Ca2PdAl3 (No. 194), (10-10) slab, 4.8-Å-thick slab | PBEsol | workfunction 3.16 eV
CdZn3S3Se (No. 28) | HSE06 | calculated maximum gap around the Fermi energy 2.644 eV | calculated occupied-unoccupied gap 2.644 eV
Tl2CrFCl3 (No. 71) | HISS | net magnetic moment μ 0.57 μB per atom
Mn3Co (Fm-3m), (110) surface, 7.9 Å film | vdW-DF-cx | workfunction 4.01 eV
Zr2AuB2 (Cmmm), (110) surface, 9.1 Å film | PBEsol | DOS within ~0.2 eV of EF 0.622 states/eV per atom
phosphonium bromide (No. 129), neutral H_i defect, 48-atom cell, chemical potentials of the pure elements | HSE06+D3(BJ) (remark: doubtful: it includes the strain energy of another functional's geometry) | formation enthalpy 2.45 eV
HfSn2S3Se3, freestanding sheet | r²SCAN (remark: doubtful) | EA 5.50 eV
Pt5Pd (P4/mmm), neutral B interstitial, 24-atom cell, Pt-rich | PBEsol | formation enthalpy -0.39 eV
Ca2MnPd9 (P4/mmm), neutral Ca-on-Pd antisite (site 2 of 4), 24-atom cell, from the pure elements | LDA (remark: doubtful: it includes the strain energy of another functional's geometry) | formation enthalpy -1.14 eV
Mo2STe3 (No. 31) | mTASK | directionally averaged hole effective mass (harmonic mean) 1.530 m0
Cd5S3Se2 (C2), neutral Cd vacancy (site 3 of 3), 30-atom cell, from the pure elements | PET-OMat-S+D3(BJ) (machine-learned potential) | formation enthalpy 3.82 eV
CsAgBr3 (No. 139) | BEEF-vdW | average volume per atom 36.5 Å³/atom
K2H2VOF5 (No. 15), Pb_V defect, 1/4 substitution | PBEsol | total spin moment per cell 5 Bohr magnetons | largest atomic spin magnetic moment 1.330 Bohr magnetons
HfPtGe (Pnma), (001) surface, 15.3 Å film | r²SCAN+rVV10 | workfunction 4.35 eV
α-PbO2-type SnO2 (Pbcn), Mn substituting for Sn, 12.5% Mn | LDA | calculated maximum gap around the Fermi energy 1.204 eV | calculated occupied-unoccupied gap 1.204 eV [observed: SnO2 (Pbcn): band gap 3.74 eV (film, optical transmission)]
Ca2TeCl2 (P-3m1), (11-20) surface, 9.0 Å film | vdW-DF3-opt2 | EA 2.54 eV
Zr5Sb4 (No. 193) | PBEsol | DOS within ~0.4 eV of EF 0.590 states/eV per atom
Hf2ZrNbS8 (No. 6), freestanding sheet, number of layers: 1 | vdW-DF3-opt2 | workfunction 5.66 eV
InNiO3 (No. 62), (100) slab, 10.6-Å-thick slab | PBEsol+DMFT | largest long-lived d-shell local moment in the paramagnetic state 1.077 Bohr magnetons | maximum instantaneous local moment of a d shell 1.479 Bohr magnetons
TaNb2CN2 (P3m1) | optB88-vdW | DOS within ~0.4 eV of EF 0.321 states/eV per atom
Co2AgCu2Al5 (No. 8) | PBEsol | enthalpy of formation -0.27 eV/atom
Sc2PtPdGa4 (Amm2) | PBEsol | average volume per atom 16.5 Å³/atom
Mg2BiVO6 (No. 63), Cl_O defect (4-fold site), 1/24 substitution | vdW-DF-cx | total spin moment per cell 0.997 Bohr magnetons | largest atomic spin magnetic moment 0.343 Bohr magnetons
Li2SrAsH (No. 63), (100) slab, 8.4-Å-thick slab | LDA | ionization potential 3.99 eV
Ti2NbAl3 (No. 164), W_Nb defect, 1/6 substitution | LDA | DOS within ~0.4 eV of EF 0.664 states/eV per atom
YIrSi3 (No. 107), As_Si defect (5-fold site), 1/15 substitution | HSE06 | substitution energy E_sub 0.13 eV
Nb4VIr5 (No. 123), (110) slab, 8.0-Å-thick slab | rev-vdW-DF2 | DOS within ~0.2 eV of EF 1.095 states/eV per atom
Sr3CaAl8 (No. 8), Zr_Sr defect (next to 12 Al, 1 Ca and 3 Sr), 1/9 substitution | r²SCAN (remark: doubtful: it includes the strain energy of another functional's geometry) | substitution energy E_sub 0.13 eV
Y3NiCu2Al3 (P-62m), (10-10) surface, 18.0 Å film | HSE06 | workfunction 2.92 eV
Mg4AuCu (No. 97), neutral Au_Mg defect, 48-atom cell, chemical potentials of the pure elements | PET-MAD-S 1.6 (machine-learned potential) | formation enthalpy -0.29 eV
ScZrZn2, film with its surfaces parallel to the (010) planes, roughly 14 Å in thickness, a {110} face of the cubic parent, outermost scandium substituted with yttrium | PBEsol | DOS within ~0.2 eV of EF 0.854 states/eV per atom
Gd3YSc4O12 (No. 6) | r²SCAN | directionally averaged hole effective mass (harmonic mean) 1.052 m0 | GH 88.71 GPa | modulus of elasticity (Hill average) 228.1 GPa | largest normal-mode wavenumber at the simulation cell's Brillouin-zone center 664.1 cm⁻¹ | largest atomic spin magnetic moment 6.917 Bohr magnetons | ΔE_mix vs. Pnma GdScO3 and Pnma YScO3 0.437 meV atom⁻¹